## MnSn2 (I4/mcm, no. 140)
r²SCAN results
remark: with spin-orbit coupling
energy above competing phases: 52 meV/atom

## InV2Cl6 (P-31m)
r²SCAN results
formation energy: -1.53 eV per atom

## HfTi2N (C2/m), (201) surface
r²SCAN results
work function: 3.68 eV

## LiAl2NbO6(10-14) slab (R3, no. 146)
r²SCAN results
surface energy: 1.24 J/m²

## CuAl5S8 (F-43m, no. 216)
DD-r²SCANH with spin-orbit coupling results
theoretical band gap: 2.83 eV

## Ca3FeGe2O8 (Pmc21, no. 26)
r²SCAN+U results
lowest optical vibration: 51 cm⁻¹

## Sr2PbO4 (Cmce, no. 64)
HSE06 results
remark: without LO-TO splitting
highest zone-center phonon: 661 cm⁻¹

## delta-WN(0001) slab
PBEsol results
surface energy: 1.19 J/m²

## Co2Ni2Cu (P-3m1)
r²SCAN results
density: 9.23 g/cm³
energy above competing phases: 31 meV/atom
cohesive energy: 4.52 eV/atom
states at Fermi level: 0.63 per eV per atom

## SrPdTl2 (Cmcm, no. 63)
r²SCAN results
density: 9.68 g/cm³
energy above competing phases: -27 meV/atom
cohesive energy: 3.00 eV/atom
states at Fermi level: 0.53 per eV per atom

## HfTi2O (C2/c, no. 15)
r²SCAN results
volume: 14.8 Å³ per atom

## Ga3AlBi4 (P-43m, no. 215)
Boltzmann equation in r²SCAN results
remark: without scattering by electrons; metallic, and in good metals electrons carry most of the heat; the lattice part leaves out scattering by electrons, so may be too high
ratio of the best direction's lattice thermal conductivity to the worst's at 300 K by the Boltzmann equation in r2SCAN: 1.00
lattice thermal conductivity in its worst direction at 300 K by the Boltzmann equation in r2SCAN: 18.49 W/(m K)
mean lattice thermal conductivity in r2SCAN at 300 K: 18.49 W/(m K)

## HfGeO3 (R-3, no. 148)
strained cells' levels (r²SCAN, without spin-orbit coupling) results
holes' deformation potential: 1.3 eV

## Ca2Pt6Si (P63/mmc, no. 194)
r²SCAN results
volume: 18.2 Å³ per atom

## Ba8In2Ga (C2/m)
r²SCAN results
shear modulus: 9 GPa
Young's modulus: 23 GPa

## NiCuAl (P4mm, no. 99)
r²SCAN results
density: 7.08 g/cm³
energy above competing phases: 66 meV/atom
cohesive energy: 4.43 eV/atom
states at Fermi level: 0.40 per eV per atom

## GaPSe2S2 (P21/c, no. 14), temperature: 300
Boltzmann equation in PET-MAD, on a structure that the potential relaxed and DFT didn't results
share of the lattice thermal conductivity that is tunnelling between modes at 300 K by the Boltzmann equation in a learned potential: 7.13 %
share of the heat-carrying phonons' scattering that is by four-phonon collisions at 300 K by the Boltzmann equation in a learned potential: 11.8 %
free path beyond which half of the heat is carried at 300 K by the Boltzmann equation in a learned potential: 19.1 nm
lattice thermal conductivity along a at 300 K by the Boltzmann equation in a learned potential: 1.69 W/(m K)
lattice thermal conductivity along b at 300 K by the Boltzmann equation in a learned potential: 1.06 W/(m K)
lattice thermal conductivity along c at 300 K by the Boltzmann equation in a learned potential: 3.09 W/(m K)

## ScMo2O6 (P21, no. 4)
r²SCAN+U results
largest atomic moment: 1.05 μB
magnetisation: 0.00 T

## MAX-phase Zr2InN
isotropic Eliashberg theory in r²SCAN results
superconducting temperature by isotropic Eliashberg theory: 0.5 K

## Sr5Ti2N6 (C2/c), (11-2) surface
r²SCAN+rVV10 results
surface energy: 1.06 J/m²

## rock-salt BaTe
r²SCAN results
volume: 44.0 Å³ per atom
experiment: volume 42.62 Å³/atom (diffraction)

## Li5Cu(PO4)2 (Pm), (001) surface
r²SCAN results
surface energy: 0.53 J/m²

## Cs2SnGe3O9 (P63/m, no. 176)
r²SCAN results
magnetic moment: 0.00 μB per atom

## SrInBi (P4/nmm, no. 129)
r²SCAN, from the optical spectrum results
plasma energy of the free electrons: 2.61 eV

## calcium ferrite-type MgAl2O4
r²SCAN results
electronic permittivity by r2SCAN: 3.09
experiment: MgAl2O4 (Fd-3m): electronic permittivity 2.77 (300 K, infrared reflectance)

## Mg2HgSe3 (Cc, no. 9)
r²SCAN results
free path beyond which half of the heat is carried at 300 K by the Boltzmann equation in r2SCAN: 52.9 nm
mean lattice thermal conductivity with one isotope of each element at 300 K by the Boltzmann equation in r2SCAN: 1.37 W/(m K)
share of the heat-carrying phonons' scattering that is by four-phonon collisions at 300 K by the Boltzmann equation in r2SCAN: 23.4 %

## Sn5SbTe4 (R-3m)
r²SCAN+rVV10 results
bulk modulus: 49 GPa

## hexagonal antiperovskite Ba3SbN (P63/mmc, no. 194)
HSE06 results
theoretical band gap: 1.43 eV

## Bi4Te3S3 (R3m)
r²SCAN+rVV10 results
static dielectric constant: 65.0

## CdSbSe2Cl(10-1) slab (C2/m, no. 12)
r²SCAN+rVV10 results
surface energy: 0.28 J/m²

## La4O4SeS2 (Amm2, no. 38), temperature: 300
HSE06 results
lattice thermal conductivity in its best direction at 300 K by the Boltzmann equation in HSE06: 7.73 W/(m K)
mean lattice thermal conductivity with one isotope of each element at 300 K by the Boltzmann equation in HSE06: 6.21 W/(m K)
share of the heat-carrying phonons' scattering that is by four-phonon collisions at 300 K by the Boltzmann equation in HSE06: 5.2 %
free path beyond which half of the heat is carried at 300 K by the Boltzmann equation in HSE06: 32.7 nm
lattice thermal conductivity along a at 300 K by the Boltzmann equation in HSE06: 6.96 W/(m K)
lattice thermal conductivity along b at 300 K by the Boltzmann equation in HSE06: 7.73 W/(m K)

## Al2SbP (I-42d, no. 122)
r²SCAN+rVV10 results
formation energy: -0.44 eV per atom